Computed values

[DFT (LDA)] Ti2Co2Ag (P4/mbm, #127), in the unit cell of Hf2Co2Ag: DOS near E_F (about ±0.2 eV) = 1.015 states/eV per atom
[DFT (LDA)] MnFeS2 (P-4m2, #115), under biaxial strain of -1% in the (001) plane (remark: not the ground state): DOS near E_F (about ±0.2 eV) = 1.099 states/eV per atom, Fermi velocity averaged over the Fermi surface = 2.138 10⁵ m/s, spin polarisation near the Fermi level = -19.47 %, maximum site-projected spin moment = 0.237 Bohr magnetons
[DFT-PBEsol] SrCa2Sn4 (Immm, #71): theoretical density = 4.991 g cm⁻³, average nearest-neighbor distance = 3.060 Å, a-axis lattice constant = 4.428 Å, cell parameter along the b axis = 4.733 Å, cell parameter along the c axis = 20.40 Å, average distance from the Sr site to its 8 nearest neighbors = 3.554 Å
[MACE-MPA-0 (machine-learned potential)] CrRu2Ir6 (C2/m, #12), under biaxial strain of -0.8% in the (001) plane: V/N = 13.9 Å^3/atom
[TASK] NaRuBi2O6 (R3, #146): DOS near E_F (about ±0.2 eV) = 0.531 states/eV per atom
[HSE06+D3(BJ)] CF3I (Cmce), at 1 GPa: theoretical band gap = 4.51 eV
[M11] ordered GaSb0.5As0.5 (Pmn21, #31) (remark: doubtful: a label or description may not fit the structure that was computed): theoretical band gap = 4.03 eV [observed: GaSb0.5As0.5 (alloy, F-43m): band gap 0.81 eV]
[MS-PBEl] LaEu2Al6Ge6 (P-31m, #162) (remark: doubtful: it includes the strain energy of another functional's geometry): formation enthalpy = -0.47 eV/atom
[r2SCAN+rVV10] W3ZrS6Te2 (Imm2, #44), under uniaxial strain of -2% in the [001] direction: DOS near E_F (about ±0.4 eV) = 0.389 states/eV per atom
[MACE-MPA-0 (machine-learned potential)] Ga2Al2B3Sb7 (R3m, #160): bulk modulus K = 64 GPa
[DFT-PBEsol] B2 CoFe (Pm-3m): V/N = 11.0 Å^3/atom [observed: volume 11.66 Å³/atom (diffraction)]
[DFT-PBEsol] Na3LiAl4C4 (P-6m2): frequency of the lowest Γ-point optical mode (negative values denote imaginary frequencies) = -176.4 cm-1
[PET-OMAD-S+D3(BJ) (machine-learned potential)] ordered MgHf0.5Zr0.5N2 (P2/m, #10), under biaxial strain of +1% in the (001) plane: strain energy = 2.989 meV/atom, ⟨σ_∥⟩ (tension positive) = 4.333 GPa
[DFT (r2SCAN)] PdGe (P63/mmc): theoretical density = 8.829 g cm⁻³, average nearest-neighbor distance = 2.564 Å, a-axis lattice constant = 3.670 Å, cell parameter along the c axis = 5.775 Å, smallest separation between any palladium atom and another atom = 2.564 Å
[HSE03] AuAg (Pm-3m, #221): V/N = 17.8 Å^3/atom
[DFT (LDA)] CuAgB2Se4 (I-4, #82): formation enthalpy = -0.07 eV/atom
[hybrid DFT (HSE06)] Cu2CdGeSe2Te2 (Fmm2, #42): theoretical band gap = 0.59 eV
[RPA@r2SCAN] MgGa2SnN4 (Amm2): energy relative to the ordered I-42m structure = 63.23 meV/atom
[DFT-PBEsol] FeCo2Te4 (C2/m, #12): DOS near E_F (about ±0.2 eV) = 0.670 states/eV per atom, spin polarisation near the Fermi level = -4.19 %, maximum site-projected spin moment = 0.686 Bohr magnetons
[SevenNet-0 (machine-learned potential)] SnHg3S4 (Amm2, #38): V/N = 28.6 Å^3/atom
[hybrid DFT (HSE06)] Cd5Al2 (I4/mmm, #139), at 2.5 GPa: V/N = 20.6 Å^3/atom
[hybrid DFT (HSE06)] Mo3Cr5 (P4/mmm, #123) (remark: doubtful: it includes the strain energy of another functional's geometry): formation enthalpy = 0.73 eV/atom
[r2SCAN+D3(BJ)] C6H2B2Cl2O4 (P-1, #2), at 1 GPa: frequency of the lowest Γ-point optical mode (negative values denote imaginary frequencies) = 67.27 cm-1
[PET-OMAD-S (machine-learned potential)] MgAl2B6 (P6/mmm): frequency of the lowest Γ-point optical mode (negative values denote imaginary frequencies) = 240.3 cm-1
[r2SCAN+rVV10] AgSbO2 (Pma2, #28): onset of the high-absorption region (α ≥ 10/μm) = 2.574 eV, reflectivity at 589 nm = 22.88 %, optical constant n at 589 nm = 2.830, absorption index k at 589 nm = 0.091, optical constant n at 193 nm = 1.899, absorption index k at 193 nm = 1.257
[optB86b-vdW] Ni3Se4 (Fd-3m): DOS near E_F (about ±0.4 eV) = 0.651 states/eV per atom
[DFT-PBEsol] Ba4O3 (R-3m, #166), at 2 GPa: V/N = 24.1 Å^3/atom
[hybrid DFT (HSE06)] ordered TlCuS0.5Te0.5 (Amm2, #38): formation enthalpy = -0.25 eV/atom
[PBEsol+DMFT] MnFe2PdNi2 (P4mm): largest screened d-shell local moment in the paramagnetic phase = 3.631 Bohr magnetons, largest unscreened (instantaneous) d-shell local moment = 3.766 Bohr magnetons
[MS0] Sc5Ge3 (P63/mcm, #193), under biaxial strain of +1.5% in the (0001) plane (remark: doubtful: the average over energy may be far from the value at the Fermi level itself, and can even change the other way): DOS near E_F (about ±0.4 eV) = 0.586 states/eV per atom
[DFT (r2SCAN)] CaMnSb2 (P4/nmm, #129): V/N = 26.1 Å^3/atom
[DFT (r2SCAN)] Ta2Ru2Al (P4/mbm, #127): DOS near E_F (about ±0.2 eV) = 0.667 states/eV per atom